{"formula": "Cs2AuCl", "sg": "P4/mmm", "xc": "r2SCAN", "lowest optical-branch frequency at the BZ center (negative for an imaginary mode) [cm-1]": 42.93}
{"formula": "Mn3Rh", "sg": "#221", "case": "+2.25% biaxial strain parallel to (001)", "xc": "PBEsol", "remark": "doubtful: the cells may be in different spin or electronic states, so their differences needn't come from the stated change; without LO-TO splitting", "maximum zone-center phonon frequency (no LO-TO splitting) [cm-1]": 272}
{"formula": "NbNiCu2", "sg": "#59", "xc": "PBEsol", "formation enthalpy [eV per atom]": -0.1}
{"formula": "ordered Hg0.8Zn0.2S0.2Se0.8", "sg": "#160", "xc": "MACE-MPA-0 (machine-learned potential)", "compression modulus [GPa]": 43}
{"formula": "EuPtSn2Si", "sg": "#107", "xc": "PET-OMat-S (machine-learned potential)", "volume per atom [A^3/atom]": 23}
{"formula": "NaBC", "sg": "#194", "case": "-3% biaxial strain parallel to (0001)", "xc": "r2SCANh", "calculated direct gap E_g,dir [eV]": 1.518}
{"formula": "AlB3As4", "sg": "#160", "xc": "PBEsol", "N(E) within ~0.2 eV of E_F [states/eV per atom]": 0.086}
{"formula": "CaMg2Ni2", "sg": "#139", "xc": "MACE-MPA-0 (machine-learned potential)", "single-crystal elastic constant C44 [GPa]": 26.92, "Poisson's ratio (Hill)": 0.301, "polycrystalline longitudinal sound velocity [km s⁻¹]": 5.053, "shear sound speed (polycrystalline) [km s⁻¹]": 2.696, "Debye temperature Θ_D from the average sound velocity [K]": 333.7}
{"formula": "BaZn2Al", "sg": "#166", "xc": "vdW-DF3-opt2", "N(E) within ~0.2 eV of E_F [states/eV per atom]": 0.661, "Fermi-surface average of v_F [10⁵ m/s]": 4.990}
{"formula": "SrPdP", "sg": "#109", "xc": "SG4", "lowest optical-branch frequency at the BZ center (negative for an imaginary mode) [cm-1]": 104.6}
{"formula": "delafossite AgAlO2", "sg": "#166", "case": "+0.8% biaxial strain parallel to (10-10)", "xc": "PET-OMAD-S (machine-learned potential)", "volume per atom [A^3/atom]": 11, "observed": "unstrained AgAlO2 (P63/mmc): volume 11.09 Å³/atom (diffraction)"}
{"formula": "LaNi3Cu2", "sg": "P6/mmm", "xc": "PBEsol", "N(E) within ~0.2 eV of E_F [states/eV per atom]": 0.578, "direction-averaged Drude plasma frequency [eV]": 3.738, "in-plane Drude plasma frequency [eV]": 3.179, "ħω_p,c [eV]": 4.660, "ρ_0λ averaged over transport directions [10⁻¹⁶ Ω m²]": 13.58, "in-plane ρ_0 × λ (⊥ c) [10⁻¹⁶ Ω m²]": 16.14}
{"formula": "NbWC", "sg": "P4/nmm", "xc": "PET-MAD-S 1.6 (machine-learned potential)", "Voigt–Reuss–Hill shear modulus [GPa]": 132.6, "VRH Young's modulus [GPa]": 342.9, "single-crystal elastic constant C11 [GPa]": 412.2, "single-crystal elastic constant C12 [GPa]": 208.1, "single-crystal elastic constant C13 [GPa]": 183.8, "single-crystal elastic constant C33 [GPa]": 512.8}
{"formula": "ZnGaAlS2O2", "sg": "#5", "case": "-2% biaxial strain parallel to (001)", "xc": "MACE-MPA-0 (machine-learned potential)", "lowest optical-branch frequency at the BZ center (negative for an imaginary mode) [cm-1]": 93.51}
{"formula": "PoS2", "sg": "#2", "xc": "HSE06+D3(BJ)", "volume per atom [A^3/atom]": 25}
{"formula": "SrCuO6I", "sg": "#149", "xc": "PBEsol+SOC", "maximum spin magnetic moment on a single atom [μ_B]": 0.874, "largest absolute orbital contribution to an atom's magnetic moment [μ_B]": 0.074}
{"formula": "Ag3Co", "sg": "#139", "xc": "LDA", "remark": "not the ground state", "N(E) within ~0.2 eV of E_F [states/eV per atom]": 1.576, "Fermi-surface average of v_F [10⁵ m/s]": 1.743, "degree of spin polarisation around E_F [%]": -81.93, "maximum spin magnetic moment on a single atom [μ_B]": 1.617}
{"formula": "HfCo2Cu", "sg": "#123", "xc": "optPBE-vdW", "compression modulus [GPa]": 171}
{"formula": "K2NaSc3Se6", "sg": "Cm", "xc": "MACE-MPA-0+D3(BJ) (machine-learned potential)", "Voigt–Reuss–Hill shear modulus [GPa]": 26.12, "VRH Young's modulus [GPa]": 65.60, "highest Γ-point phonon frequency of the simulation cell [cm-1]": 279.6, "E_mix (ref. KScSe2 and NaScSe2, both R3m) [meV/atom]": 12.15, "Poisson's ratio (Hill)": 0.256, "polycrystalline longitudinal sound velocity [km s⁻¹]": 4.480}
{"formula": "Ba2La4SO7", "sg": "#160", "case": "+4.5% biaxial strain parallel to (0001)", "xc": "HSE06", "unit-cell edge length a [Å]": 7.888, "c [Å]": 17.76, "volumetric mass density [g/cm3]": 5.073, "average nearest-neighbor distance ⟨d_NN⟩ [Å]": 2.492, "smallest first-neighbour distance of lanthanum [Å]": 2.432, "distance from lanthanum to the furthest atom in its first coordination sphere [Å]": 2.602}
{"formula": "Sr2Ca2Sb2S", "sg": "#139", "xc": "PBEsol", "hole conductivity effective mass (directional harmonic mean) [m0]": 0.331, "Voigt–Reuss–Hill shear modulus [GPa]": 26.58, "VRH Young's modulus [GPa]": 65.48, "single-crystal elastic constant C11 [GPa]": 98.83, "single-crystal elastic constant C12 [GPa]": 8.90}
{"formula": "Ag2ScF5", "sg": "#71", "xc": "PBEsol", "remark": "without LO-TO splitting", "maximum zone-center phonon frequency (no LO-TO splitting) [cm-1]": 514}
{"formula": "Ta4CuGa", "sg": "#97", "xc": "r2SCAN-L", "volume per atom [A^3/atom]": 16}
{"formula": "Al3BP3As", "sg": "Pmm2", "case": "-0.75% biaxial strain in the (001) plane", "xc": "mBEEF", "volume per atom [A^3/atom]": 18}